| Crystal | Symmetry | System | Method | Remark | Result | measured |
|---|---|---|---|---|---|---|
| PbCsI2Br | Pnma, no. 62 | - | hybrid DFT (HSE06) | - | calculated band gap 2.5 eV | - |
| Co2Na7O6 | C2/c, no. 15 | - | LAK | - | lattice constant a 14.480 Å; lattice constant b 5.705 Å; lattice constant c 10.563 Å; cell angle β 105.25 degrees | - |
| AuEuSb | P6_3/mmc, no. 194 | - | AM05 | - | formation energy -0.9 eV per atom | - |
| AlB2-type scandium diboride | - | - | B3LYP | - | volume 10 Å³ per atom | volume 10.08 Å³/atom (diffraction) |
| cadmium tetraphosphide (CdP4) | P2_1/c, no. 14 | - | DFT (LDA) | - | formation energy -0.1 eV per atom | - |
| chalcopyrite lithium gallium ditelluride | I-42d, no. 122 | - | DFT (LDA) | - | volume 28 Å³ per atom | - |
| rock salt titanium(IV) carbide | Fm-3m, no. 225 | - | r²SCAN+D4 | - | volume 10 Å³ per atom | volume 10.13 Å³/atom (diffraction) |
| claudetite (arsenious oxide) | P2_1/c, no. 14 | on the r2SCAN+rVV10 structure | G0W0 from HSE06 | - | calculated band gap 6.3 eV | band gap 4.0 eV (monoclinic) |
| ytterbium hexaboride (YbB6) | Pm-3m, no. 221 | - | PBE0 | - | magnetic moment 0.0 μB per atom | - |
| α-uranium disilicide | - | - | BEEF-vdW | - | formation energy -0.4 eV per atom | formation enthalpy -131 kJ/mol (direct-reaction calorimetry) |
| NiSO4·H2O | C2/c, no. 15 | - | DFT (r2SCAN) | - | cohesive energy 4.25 eV per atom | - |
| orthoferrite samarium ferrite | Pnma, no. 62 | - | r²SCAN+D4 | 4f moments left out | spin moment of Fe 3.79 μB | ordered moment 3.692 μB (single crystal, for Fe, single-crystal neutron diffraction at 300 K) |
| kagome Sn2Fe3 | - | - | BLYP | - | volume 17 Å³ per atom | - |
| V4Ag11KO16 | Pbca, no. 61 | - | hybrid DFT (HSE06) | - | volume 15 Å³ per atom | - |
| CdCl2-type nickelous iodide | - | - | HSE06+D3 | - | calculated band gap 2.3 eV | band gap 1.8 eV (single crystal, 100 K, photoconductivity) |
| B2 caesium chloride | - | - | r²SCAN+D3 | - | calculated least direct gap 5.89 eV | band gap 8.3 eV |
| B2 ruthenium monoaluminide | - | - | DFT-PBE | - | lattice constant a 3.004 Å | a = 2.992 Å (quoted from Fleischer et al.) |
| RbBa2P5O15 | Pc | on the r2SCAN structure | evGW0 | - | calculated least direct gap 9.19 eV | - |
| CaCuP2O7 | P21/c | - | r²SCAN0 | - | volume 12 Å³ per atom | volume 11.77 Å³/atom (diffraction) |
| NbInCa2O6 | P2_1/c, no. 14 | - | r²SCAN+rVV10 | - | cohesive energy 6.05 eV per atom | - |
| CuF | F-43m | - | revPBE+D3 | - | lattice constant a 4.849 Å | - |
| lanthanum(III) phosphate (LaPO4) | P2_1/c, no. 14 | - | optB88-vdW | - | calculated least direct gap 4.59 eV | band gap 8.7 eV |
| beta-SrCN2 | R-3m | on the r2SCAN structure | QSGW with the vertex | - | calculated least direct gap 6.97 eV | - |
| brucite MDH | P-3m1, no. 164 | - | vdW-DF2 | - | isotropic shear modulus 32.4 GPa; isotropic Young's modulus 77.9 GPa; isotropic Poisson's ratio 0.200; elastic constant C11 148 GPa; elastic constant C12 42.0 GPa; elastic constant C13 10.6 GPa | shear modulus 33.4 GPa (Brillouin elastic constants), C11 156.7 GPa (brucite, trigonal, single crystal, 300 K, Brillouin scattering), C12 44.4 GPa (brucite (CdI2-type, trigonal), single crystal, 300 K, Brillouin spectroscopy), C13 12 GPa (brucite, trigonal, single crystal, 300 K, Brillouin scattering) |
| K2Si2O5 | Cc | - | AM05 | - | volume 16 Å³ per atom | volume 15.15 Å³/atom (150 K, diffraction) |
| olivine lithium nickel phosphate | - | - | rVV10 | without LO-TO splitting | highest zone-center phonon 1048 cm⁻¹ | - |
| lithium nitrate (LiNO3) | R-3c, no. 167 | - | DFT-PBEsol | - | formation energy -1.1 eV per atom | formation enthalpy -482.3 kJ/mol (trigonal, 298 K) |
| L12 Mn3Ir | Pm-3m | - | PBE+D3 | - | formation energy -0.2 eV per atom | - |
| NaCl-type caesium hydride | - | - | r²SCAN+rVV10 | - | lattice constant a 6.285 Å | a = 6.388 Å (rocksalt) |
| gadolinium ferrite (GdFeO3) | Pnma, no. 62 | - | DFT (r2SCAN) | the highest of several in any direction; with HSE06's ε∞ | LO phonon at Γ 666 cm⁻¹ | - |
| CsCl-type caesium auride | Pm-3m, no. 221 | on the r2SCAN structure | QSGW with the vertex | - | calculated least direct gap 3.52 eV | - |
| lithium magnesium orthophosphate (LiMgPO4) | Pnma, no. 62 | - | r²SCANh | - | formation energy -2.8 eV per atom | - |